DFT results

With r2SCAN+rVV10, we obtain for pyrophanite (manganese titanate) a formation energy of -2.88 eV/atom. In experiments on it, the formation enthalpy is -1350.7 kJ/mol, or -2.7998 eV/atom (pyrophanite, 298 K).
Calculations on zircon (ZrSiO4) with vdW-DF3-opt2 yield a volume of 11.0 Å³/atom. As measured, ZrSiO4 (I41/amd) has a volume of 10.90 Å³/atom (diffraction).
Calculations on tetragonal CsAuBr3 perovskite in I4/mmm with MS2 yield a lattice constant a of 7.760 Å and a lattice constant c of 11.490 Å. When CsAuBr3 (I4/mmm) is measured, a = 7.759, c = 11.308 Å (tetragonal distorted perovskite, powder X-ray diffraction).
Calculations on α-bismuth ferrite with BLYP (remark: in the listed cell's axes, as a mean over any domains of the calculated Cc structure; from a calculation that gave no moduli) yield an elastic constant C44 of 18.3 GPa and an elastic constant C66 of 37.0 GPa. Experimentally, it has a C44 of 40 GPa (by acoustic pump-probe spectroscopy, on a single crystal).
Calculations on LaRh in Cmcm with AM05 yield a lattice constant a of 3.921 Å, a lattice constant b of 11.225 Å and a lattice constant c of 4.110 Å.
Calculations on forsterite (magnesium orthosilicate) in Pnma with rVV10 yield a volume of 10.7 Å³/atom. As measured, Mg2SiO4 (Pnma) has a volume of 10.37 Å³/atom (298 K, diffraction).
With r2SCAN+D3, we obtain for rhombohedral antimony telluride (remark: the highest polar mode's) a TO phonon at Γ of 156 cm⁻¹.
Calculations on CaTa2O6 in Pnma (on the r2SCAN structure) with r2SCAN with independent particles and G0W0's gap, at long wavelengths yield a refractive index of 2.04 and a birefringence of 0.0746.
Calculations on alpha-zinc silicate with GGA-PBE yield a calculated band gap of 2.78 eV. Experiment gives it a band gap of 5.4 eV (willemite).
Calculations on Heusler LiPd2Ge in Fm-3m with HSEsol yield a formation energy of -0.72 eV/atom.
Calculations on K2NiF4-type distrontium ruthenate with BLYP yield a spin moment of Ru of 0.59 μB.
Calculations on seligmannite (PbCuAsS3) (structure from r2SCAN relaxation) with LAK yield a calculated band gap of 1.19 eV. When PbCuAsS3 (Pmn21) is measured, the band gap is 1.33 eV (295 K).
Calculations on orthorhombic LuNiC2 in Amm2 with r2SCAN+rVV10 yield a volume of 11.3 Å³/atom.
With HSE, we obtain for tetragonal NaInTe2 in I4/mcm (r2SCAN+rVV10 optimized structure) a calculated least direct gap of 1.53 eV.
Calculations on CdI2-type titanium dichloride with GGA-PBEsol yield a volume of 20.3 Å³/atom.
With r²SCAN, we obtain for orthorhombic CoP (cobalt monophosphide) in Pnma a volume of 11.3 Å³/atom. Experimentally, it has a volume of 11.66 Å³/atom (diffraction).
With rVV10, we obtain for orthorhombic CsSc(SeO3)2 in Pnma a formation energy of -1.87 eV/atom.
Calculations on orthorhombic Sr2SnS3F2 in Pnma with B3LYP yield a formation energy of -2.38 eV/atom.
Calculations on cubic HoIr in Pm-3m with BEEF-vdW (remark: 4f moments left out) yield a spin moment of Ir of 0.00 μB.
With PBE+D3, we obtain for TiMn2 Laves phase a lattice constant a of 4.687 Å and a lattice constant c of 7.741 Å. Measurements on it find a = 4.832, c = 7.93 Å (C14).
Calculations on alpha-antimony tetroxide with LDA yield a lattice constant a of 5.415 Å, a lattice constant b of 4.790 Å and a lattice constant c of 11.676 Å. Measurements on it find a = 5.436, b = 4.81, c = 11.76 Å (diffraction, on the paper's own axes).
Calculations on cubic HoPt2 in Fd-3m with LAK yield a volume of 19.1 Å³/atom. Experimentally, it has a volume of 18.23 Å³/atom (diffraction).
Calculations on Tl2CdSnSe4 in I-42m with revPBE+D3 yield a lattice constant a of 7.951 Å and a lattice constant c of 6.866 Å. Experimentally, it has a = 8.049, c = 6.857 Å (polycrystal, powder X-ray diffraction).
With r²SCAN, we obtain for marcasite-type OsAs2 a lattice constant a of 5.423 Å, a lattice constant b of 6.210 Å and a lattice constant c of 3.042 Å. In the lab, it shows a = 5.412, b = 6.19, c = 3.013 Å (on the paper's own axes).